First-principles data

Compound & Space group & System & Method & Remark & Result & experiment \\
\hline
Mn2Ga2AlIn & Amm2 & - & PBEsol & - & density of states within about 0.4 eV of the Fermi energy 0.584 states/eV per atom; spin polarization P close to the Fermi level -8.60 %; highest spin moment of any atom 1.604 μB & - \\
B6 Co21 Mn2 & Fm$\bar{3}$m, #225 & +1.5% (001) biaxial strain, out-of-plane dimension fixed & r2SCAN & - & density of states within about 0.4 eV of the Fermi energy 0.968 states/eV per atom; spin polarization P close to the Fermi level -57.75 %; highest spin moment of any atom 3.602 μB & - \\
RbFeCl3 & Pm-3m & +0.75% uniaxial strain along [001] & r2SCAN & doubtful: the cell isn't fully relaxed & density of states within about 0.4 eV of the Fermi energy 0.329 states/eV per atom; highest spin moment of any atom 3.530 μB; energy difference ΔE with respect to the unstrained lattice -47.68 meV atom⁻¹; axial stress under uniaxial loading (tensile positive) 0.865 GPa & unstrained RbFeCl3 (P63/mmc): ordered moment 2 μB (for Fe, 1.6 K, neutron powder diffraction) \\
tetrataenite (NiFe) & - & - & LDA & not the ground state & density of states within about 0.4 eV of the Fermi energy 1.306 states/eV per atom; highest spin moment of any atom 2.236 μB & Fe0.5Ni0.5 (alloy, Fm-3m): ordered moment 2.54 μB (single crystal, for Fe, 300 K, disordered, neutron scattering) \\
As2 Ga3 N1 & P3m1, #156 & in the Ga$_{3}$NP$_{2}$ lattice & PBEsol & - & density of states within about 0.4 eV of the Fermi energy 0.087 states/eV per atom & - \\
S2 Se2 Ti1 W1 & P$\bar{3}$m1, #164 & biaxially strained by -0.5% in the (0001) plane & OFR2 & - & density of states within about 0.4 eV of the Fermi energy 0.249 states/eV per atom & - \\
Ag2 Si1 Te3 & Cm, #8 & strained +2.25% in shear between [100] and [010] & PBEsol & - & density of states within about 0.4 eV of the Fermi energy 0.395 states/eV per atom; energy difference ΔE with respect to the unstrained lattice 0.035 meV atom⁻¹; tangential stress 0.031 GPa & - \\
O6 Ta2 Ti1 & Cm, #8 & - & LDA & - & density of states within about 0.4 eV of the Fermi energy 0.319 states/eV per atom & - \\
TiCr2NbO8 & C222 & at 1.5 GPa & PBEsol & - & density of states within about 0.4 eV of the Fermi energy 0.302 states/eV per atom; spin polarization P close to the Fermi level 98.27 %; highest spin moment of any atom 2.350 μB & - \\
C1 Ge5 Si5 Ta1 & P3m1, #156 & - & LDA & - & density of states within about 0.4 eV of the Fermi energy 0.401 states/eV per atom & - \\
FeAu & R-3m & spins ferromagnetic & WC & - & density of states within about 0.4 eV of the Fermi energy 0.910 states/eV per atom; spin polarization P close to the Fermi level -67.63 %; highest spin moment of any atom 2.830 μB & FeAu (P4/mmm): ordered moment 2.5 μB (film, for Fe) \\
Mn1 Sn6 & Cmcm, #63 & at a pressure of 3 GPa & PBEsol & - & density of states within about 0.4 eV of the Fermi energy 0.610 states/eV per atom; spin polarization P close to the Fermi level -15.12 %; highest spin moment of any atom 3.037 μB & - \\
InSb & Cmcm & +1% biaxial strain in the (010) plane, other dimensions held & PBEsol & - & density of states within about 0.4 eV of the Fermi energy 0.387 states/eV per atom; energy difference ΔE with respect to the unstrained lattice 1.866 meV atom⁻¹; mean in-plane stress σ$_{∥}$ (positive = tensile) 1.099 GPa & - \\
C$_{26}$H$_{12}$Br$_{4}$GaS$_{14}$ & P2$_{1}$/m, #11 & biaxially strained by +0.8% in the (001) plane & HSE06+D3(BJ) & - & density of states within about 0.4 eV of the Fermi energy 0.046 states/eV per atom & - \\
AuSbAs & P213 & - & r2SCAN & - & density of states within about 0.4 eV of the Fermi energy 0.387 states/eV per atom; Voigt–Reuss–Hill shear modulus 30.83 GPa; modulus of elasticity (Hill average) 83.03 GPa; stiffness matrix element C11 143.7 GPa; stiffness matrix element C12 63.40 GPa; stiffness matrix element C44 25.82 GPa & - \\
Ag1 Ni4 Se8 & F$\bar{4}$3m, #216 & +1.6% [111] uniaxial strain & HSE06 & - & density of states within about 0.4 eV of the Fermi energy 0.416 states/eV per atom; energy difference ΔE with respect to the unstrained lattice 1.207 meV atom⁻¹; axial stress under uniaxial loading (tensile positive) 1.210 GPa & - \\
V10Ru & C2/m & -1% biaxial strain in the (001) plane & PBEsol & - & density of states within about 0.4 eV of the Fermi energy 1.275 states/eV per atom; energy difference ΔE with respect to the unstrained lattice 1.461 meV atom⁻¹; mean in-plane stress σ$_{∥}$ (positive = tensile) -1.949 GPa & - \\
WNi2Si3 & Pmc21 & +0.75% biaxial strain in the (100) plane & r2SCAN & - & density of states within about 0.4 eV of the Fermi energy 0.246 states/eV per atom; energy difference ΔE with respect to the unstrained lattice 1.241 meV atom⁻¹; mean in-plane stress σ$_{∥}$ (positive = tensile) 2.026 GPa & - \\
LaZn2Si2N & P4/mmm & - & PBEsol & - & density of states within about 0.4 eV of the Fermi energy 0.422 states/eV per atom & - \\
ordered W$_{0.75}$Mo$_{0.25}$Ge$_{0.5}$Si$_{1.5}$ & Pm, #6 & - & LDA & - & density of states within about 0.4 eV of the Fermi energy 0.162 states/eV per atom & - \\
ordered HfSe$_{0.5}$S$_{0.5}$ & P$\bar{3}$m1, #164 & - & HSE06 & - & density of states within about 0.4 eV of the Fermi energy 0.250 states/eV per atom & - \\
Al5 Fe1 Mn2 & Amm2, #38 & - & PBEsol & - & density of states within about 0.4 eV of the Fermi energy 0.617 states/eV per atom; spin polarization P close to the Fermi level -25.67 %; highest spin moment of any atom 2.254 μB & - \\
Co7 Cu1 Nb3 Ti1 & R3m, #160 & -4.5% [11$\bar{2}$0] uniaxial strain & AM05 & - & density of states within about 0.4 eV of the Fermi energy 1.403 states/eV per atom & - \\
Cd2 Cu9 Ge1 & P4/mmm, #123 & - & r2SCAN & - & density of states within about 0.4 eV of the Fermi energy 0.257 states/eV per atom & - \\